According to GGA-PBE, the (0 0 1) Bi₂ZnO₆ surface (P4₂/mnm, #136) (slab thickness = 14.9 Å) has a specific surface energy of 1.41 J/m^2.
According to GGA-PBEsol, cesium germanium chloride (P2₁/m, #11) has an average volume per atom of 32.6 Å^3/atom.
At the SevenNet-0 (machine-learned potential) level, WGeSi (I4mm, #107) shows a c44 of 48.11 GPa, a VRH Poisson's ratio of 0.363, a polycrystalline longitudinal sound velocity of 4.855 km/s, a transverse elastic wave velocity in the polycrystal of 2.251 km/s and a Debye temperature derived from elastic moduli of 309.5 K.
In experiments on Cd0.2Zn0.8Se (alloy, zincblende, F-43m), the band gap is 2.37 eV (film, 300 K, spectroscopic ellipsometry). At the GGA-PBE level, the (112̄0) Zn₄CdSe₅ surface (R3m, #160) (slab thickness = 6.2 Å) shows a theoretical Eg of 1.76 eV.
At the GGA-PBE level, NaNO3 (R32) shows a unit-cell edge length a of 5.129 Å and a c-axis length of 8.932 Å.
According to HSE06@PBE, the (0 1 0) zirconium germanate surface (Cmmm, #65) (slab thickness = 6.8 Å) has a theoretical Eg of 3.57 eV.
According to r²SCAN, the (11-20) surface of AlBAs2 (R3m) (3.7 Å film) has a VBM depth below vacuum of 5.73 eV.
At the GGA-PBEsol level, the (010) surface of LiInF4 (Pbcn) (11.7 Å film) shows a theoretical Eg of 3.20 eV.